formula & space group & system & lab value & method & remark & result \\
\hline
aluminium diboride & P6/mmm & uniaxial strain ε = +1% along [11-20] & - & DFT (PBEsol) & - & volume 8.5 Å3/atom \\
Ag3HfF7 & R3m & - & - & BEEF-vdW & - & median optical transition energy 9.503 eV \\
chromous oxide & P42/mmc & biaxial ε_∥ = -0.8%, (001) plane & - & r2SCAN meta-GGA & - & average electron effective mass 0.92 m_e \\
BaCaCdSb2 & Cmc21 & - & - & PET-OMAD-S (machine-learned potential) & - & enthalpy of formation -0.89 eV atom⁻¹ \\
NiRh2Ti3 & P-3m1 & - & - & PET-OMat-S (machine-learned potential) & - & elastic modulus C11 215.0 GPa; elastic modulus C12 158.6 GPa; elastic modulus C13 139.1 GPa; elastic modulus C33 240.3 GPa; elastic modulus C44 -2.23 GPa \\
vanadium oxymonochloride & - & atomically thin sheet, isotropic in-plane strain of +1.2% & - & DFT-LDA & - & D(E) averaged from about 0.2 eV below to about 0.2 eV above E_F 0.853 states/eV per atom; spin polarisation near the Fermi level 98.61 %; largest local spin magnetic moment μ_spin 1.853 μB; total energy per atom referenced to zero strain 2.114 meV atom⁻¹; average in-plane stress (tensile positive) 1.709 N/m \\
In3GaN2As2 & Cm & - & - & SevenNet-l3i5 (machine-learned potential) & - & θ_D from elastic constants 242.7 K \\
silicon(IV) oxide & P6322 & uniaxial strain ∥ [11-20]: -2.4%, transverse dimensions constant & unstrained SiO2 (amorphous): band gap 8.9 eV (approximate) & HSE06 hybrid DFT & - & calculated band gap 7.37 eV \\
PbSiP2 & I-42d & - & - & GAM & - & volume 23.7 Å3/atom \\
Ca8InN4 & R-3m & - & - & PET-OMat-S (machine-learned potential) & - & arithmetic mean of the Voigt and Reuss shear moduli 11.72 GPa; Young's modulus E in the Hill approximation 30.53 GPa; elastic modulus C11 84.28 GPa; elastic modulus C12 23.75 GPa; elastic modulus C13 8.96 GPa; elastic modulus C33 25.13 GPa \\
Bi2AsSe2 & C2/m & external pressure of 2 GPa & - & r2SCAN+D4 & doubtful: the gap is so narrow that the bands may be crossed or inverted & calculated band gap 0.10 eV \\
C11H15AuCl2N2O2 & P1 & - & - & evGW0@r2SCAN & - & calculated E_g (direct) 4.374 eV \\
VPd2 & Immm & biaxial ε_∥ = +1%, (010) plane & unstrained VPd2 (Immm): volume 14.18 Å³/atom (diffraction) & HSE06 hybrid DFT & - & volume 14.1 Å3/atom \\
Ti3Co4 & I4/mmm & - & - & SevenNet-l3i5 (machine-learned potential) & doubtful: it relaxed to a cell whose proportions differ from the given one's by over 8% & arithmetic mean of the Voigt and Reuss shear moduli 62.32 GPa; Young's modulus E in the Hill approximation 171.2 GPa; elastic modulus C11 272.6 GPa; elastic modulus C12 193.8 GPa; elastic modulus C13 197.9 GPa; elastic modulus C33 302.6 GPa \\
Ti4CoAl3 & Cm & - & - & PET-OMat-S (machine-learned potential) & without LO-TO splitting & ω_max(Γ) 369 cm⁻¹ \\
CuAs2O6 & P-1 & - & - & SevenNet-l3i5 (machine-learned potential) & - & incompressibility 23 GPa \\
Nb4RuAlC2 & P-6m2 & - & - & r2SCAN meta-GGA & - & calculated band gap 0.00 eV \\
BaCdBiF & P4/nmm & - & - & r2SCAN meta-GGA & - & hole effective mass (harmonic mean over directions) 0.281 m_e \\
BaAg2CuF8 & I-4 & external pressure of 10 GPa & - & DFT (PBEsol) & - & magnetic moment per atom 0.07 μB/atom \\
LaAlS3 & R-3c & -3% uniaxial strain along [1-100] & - & HSE06 hybrid DFT & - & volume 20.3 Å3/atom \\
U2N2Te & P-3m1 & - & - & r2SCAN meta-GGA & - & magnetic moment per atom 0.80 μB/atom \\
Ba4PtLi & C2/m & - & - & r2SCAN meta-GGA & - & enthalpy of formation -0.29 eV atom⁻¹ \\
Ni3Au6Sn2Bi & P3m1 & - & - & HLE17 & - & D(E) averaged from about 0.4 eV below to about 0.4 eV above E_F 0.451 states/eV per atom \\
K2AuLiTe2 & C2/m & - & - & DFT (PBEsol) & - & average electron effective mass 0.83 m_e \\